Computed values

PBEsol predicts that Cs2RbFeF6 (Fm-3m) has a maximum local spin moment of 4.041 Bohr magnetons. LDA+U predicts that the (11-20) surface of MnNiF6 (R-3) (9.9 Å film) has a maximum local spin moment of 3.291 Bohr magnetons. PBEsol gives CsUAuTe3 (110) (Cmcm) (12.5 Å film) a maximum local spin moment of 2.072 Bohr magnetons. PBEsol predicts that Ru substituting for Sr in Sr2SnO4 (P42/ncm) (1 in 8) (remark: doubtful) has a maximum local spin moment of 2.437 Bohr magnetons. HSEsol predicts that KGdPdO3 (100) (C2/m) (12.5 Å film) has a maximum local spin moment of 6.924 Bohr magnetons. r2SCAN gives neutral H at an interstitial site in RbBeF3 (P2_12_12_1) (40-atom cell) (remark: doubtful: two programs disagree under PBEsol) a maximum local spin moment of 0.803 Bohr magnetons. HSE06 predicts that Mn3Co7 (101) (P4/mmm) (9.6 Å film) (remark: not the ground state) has a maximum local spin moment of 4.078 Bohr magnetons. HSEsol gives CaMnF6 (C2/m) a maximum local spin moment of 2.639 Bohr magnetons. r²SCAN+rVV10 predicts that Ca2CrPO7 (Cm) has a maximum local spin moment of 0.805 Bohr magnetons. r²SCAN+rVV10 predicts that FeVO4 (Imma) has a maximum local spin moment of 3.968 Bohr magnetons. As measured, FeVO4 (P-1) has an ordered moment of 4.51 μB (for Fe, the largest of three sites, along the ellipse's major axis, at 2 K, by neutron diffraction). HSE06 gives MnN (I4/mmm) a maximum local spin moment of 3.733 Bohr magnetons. In the lab, MnN (theta-MnN, tetragonally distorted NaCl type, I4/mmm) shows an ordered moment of 3.3 μB (for Mn, 300 K, neutron powder diffraction). HSE06 predicts that Cs2MoOF5 (I4mm) has a maximum local spin moment of 0.534 Bohr magnetons.